As measured, CoMnP (Pnma) has a volume of 11.68 Å³/atom (diffraction). We ran PBE on cobalt manganese phosphide (CoMnP) (Pnma) and found that its volume per atom is 11.3 Å³/atom.

We ran r2SCAN on ordered CdSe0.25S0.75 (P-43m) and found that its volume per atom is 26.3 Å³/atom.

We ran PET-OMat-S (machine-learned potential) on the Au-Cu compound Au2Cu5 (C2/m) and found that its volume per atom is 13.7 Å³/atom.

When ScAsSe2Te (R3m) is calculated with PET-OMAD-S+D3(BJ) (machine-learned potential), the volume per atom is 22.6 Å³/atom.